PET-MAD-S 1.6 (machine-learned potential) predicts that CaKAs (space group P4/nmm) has an enthalpy of formation of -1.0 eV per atom.
DFT-PBEsol gives LaBa (space group P-3m1) a C33 of 33.51 GPa, a C44 of 5.25 GPa, a ħω_p (directional average) of 2.981 eV, an intraband plasma energy for polarisation parallel to the basal plane of 2.959 eV, a ħω_p,c of 3.026 eV and an orientation-averaged ρλ product of 15.26 10⁻¹⁶ Ω m².
DD-r2SCANH predicts that SeO<sub>2</sub> (selenium dioxide) (space group Pmc2<sub>1</sub>) (+3% uniaxial strain along [010]) has a calculated electronic band gap of 6.5 eV.
EAM (force field) gives L12 CuPd<sub>3</sub> a volume of 14 Å3/atom.
DD-r2SCANH gives ZrSe<sub>2</sub>I<sub>2</sub> (space group C2/m) (-1% biaxial strain in the (001) plane) a calculated electronic band gap of 2.3 eV.
PET-OMAD-S+D3(BJ) (machine-learned potential) predicts that ordered Cd<sub>0.5</sub>Hg<sub>0.5</sub>O (space group R-3m) has a volume of 16 Å3/atom. As measured, Cd0.5Hg0.5O (C2/m) has a volume of 15.04 Å³/atom (diffraction).
DFT (r2SCAN) gives FeMn<sub>2</sub>Ru<sub>6</sub>Nb<sub>3</sub> (space group Immm) a spin polarisation near the Fermi level of 52.13 %, a highest phonon frequency at q = 0 for the cell used in the calculation of 257.2 cm-1, a highest spin moment of any atom of 3.896 Bohr magnetons and an E<sub>mix</sub> (ref. NbRu<sub>2</sub>Fe and NbRu<sub>2</sub>Mn, both Fm-3m) of 0.692 meV atom⁻¹.
hybrid DFT (HSE06) gives HgLi<sub>2</sub>Br<sub>4</sub> (space group P-42m) a calculated electronic band gap of 3.4 eV.
DFT (r2SCAN) predicts that SnNa<sub>2</sub>Cl<sub>5</sub>F (space group Cm) has a mean clamped-ion dielectric constant of 2.709 and a n<sub>∞</sub> (orientational average) of 1.646.
PET-MAD-S 1.6 (machine-learned potential) predicts that WTa<sub>2</sub>Si<sub>6</sub> (space group C222) has an enthalpy of formation of -0.4 eV per atom.
PET-OMat-S (machine-learned potential) predicts that CaScRh2 (space group P4/mmm) has an enthalpy of formation of -0.7 eV per atom.
DFT (r2SCAN) gives KTlS5 (space group Cm) a lowest Γ-point phonon frequency excluding acoustic modes (imaginary reported as negative) of 40.06 cm-1, a mean clamped-ion dielectric constant of 4.633 and a n<sub>∞</sub> (orientational average) of 2.152.
PBEsol+DMFT predicts that 1T-vanadium diselenide (+1.6% biaxial strain in the (0001) plane) has a maximum PM-phase persistent d-shell moment of 0.694 Bohr magnetons, a max. d-shell μ<sub>inst</sub> of 1.947 Bohr magnetons and a quasiparticle mass enhancement of 1.661.
DFT-PBEsol predicts that Zr<sub>2</sub>Hf<sub>4</sub>Mg<sub>3</sub> (space group P-1) (at 1 GPa) has an electronic density of states near the Fermi level (within about 0.2 eV) of 0.596 states/eV per atom.
DFT (r2SCAN) gives CsMgZn3P3 (space group Pmm2) (remark: without LO-TO splitting) a highest phonon wavenumber at q = 0 (without LO–TO splitting) of 383 cm-1.
hybrid DFT (HSE06) gives WTaGeSi<sub>3</sub> (space group P4mm) (-1.6% biaxial strain in the (100) plane) a calculated electronic band gap of 0.0 eV.
hybrid DFT (HSE06) predicts that SnAl<sub>2</sub>Te (space group I-42d) has a calculated direct gap E<sub>g</sub>,dir of 1.768 eV and a direction-averaged hole mass m<sub>h</sub> (harmonic mean) of 0.215 m₀.
GFN1-xTB (tight binding) gives Ga4BAs5 (space group I-4m2) (+1% uniaxial strain along [100]) a lowest Γ-point phonon frequency excluding acoustic modes (imaginary reported as negative) of 43.87 cm-1.
r2SCAN+rVV10 predicts that ZrSe<sub>2</sub> (zirconium diselenide) (space group P6<sub>3</sub>mc) (on the lattice of TiSe2) has an electronic density of states near the Fermi level (within about 0.2 eV) of 0.177 states/eV per atom.
DFT-PBEsol gives TlHg<sub>2</sub>CuTe<sub>4</sub> (space group Cm) a bulk modulus K of 42 GPa.
HSE06+D3 predicts that Al<sub>3</sub>As<sub>3</sub>Si<sub>3</sub>Se<sub>2</sub>S (space group P31m) has a theoretical density of 3.376 g cm⁻³, an avg. NN distance r<sub>NN</sub> of 2.362 angstrom, a lattice parameter a of 6.371 angstrom, a lattice constant c of 8.115 angstrom, a mean S–neighbor distance (3 nearest neighbors) of 2.300 angstrom and a mean Se–neighbor distance (3 nearest neighbors) of 2.426 angstrom.
MS2 gives AgBa<sub>2</sub>As (space group Fm-3m) an enthalpy of formation of -0.7 eV per atom.
PBEsol+DMFT predicts that Ti<sub>2</sub>GeC (space group R-3m) has a maximum PM-phase persistent d-shell moment of 0.104 Bohr magnetons, a max. d-shell μ<sub>inst</sub> of 1.565 Bohr magnetons and a quasiparticle mass enhancement of 1.150.
DFT-PBEsol gives Zn<sub>2</sub>MgSr (space group R3m) an electronic density of states near the Fermi level (within about 0.2 eV) of 0.548 states/eV per atom, a mean carrier speed at the Fermi energy of 5.930 10⁵ m/s, a modulus of rigidity (Hill average) of 20.05 GPa, an isotropic Young's modulus in the Voigt–Reuss–Hill (VRH) scheme of 50.58 GPa, a C11 of 86.08 GPa and a C12 of 23.57 GPa.
DFT (r2SCAN) gives Sn<sub>4</sub>NiPd<sub>2</sub> (space group R-3m) (remark: without LO-TO splitting) a highest phonon wavenumber at q = 0 (without LO–TO splitting) of 239 cm-1.
PBEsol+SOC predicts that ScRh3B2 (space group P6/mmm) has an electronic density of states near the Fermi level (within about 0.2 eV) of 0.467 states/eV per atom.
DFT (LDA) gives HfBa<sub>4</sub>Ge<sub>3</sub>O<sub>12</sub> (space group P4/mmm) a m<sub>e</sub>* of 0.31 m₀.
DFT-PBEsol predicts that SrCaGe (space group F-43m) has a calculated electronic band gap of 0.4 eV.
hybrid DFT (HSE06) predicts that AlIrRuTa (space group Pmmm) (on the lattice of TaRuIrCo) has a calculated electronic band gap of 0.0 eV.
DFT-PBEsol gives L12 AgPd<sub>3</sub> (-2.25% biaxial strain in the (001) plane) an electronic density of states near the Fermi level (within about 0.2 eV) of 1.019 states/eV per atom and a mean in-plane stress σ<sub>∥</sub> (positive = tensile) of -4.595 GPa.
DFT (r2SCAN) gives rocksaline MoMgN<sub>2</sub> (+1% biaxial strain in the (0001) plane) a volume of 10 Å3/atom. Measurements on unstrained MoMgN2 (P63/mmc) find a volume of 9.68 Å³/atom (298 K, diffraction).
DFT-PBEsol gives MoTa<sub>2</sub>CB<sub>2</sub> (space group Pm) a volume of 11 Å3/atom.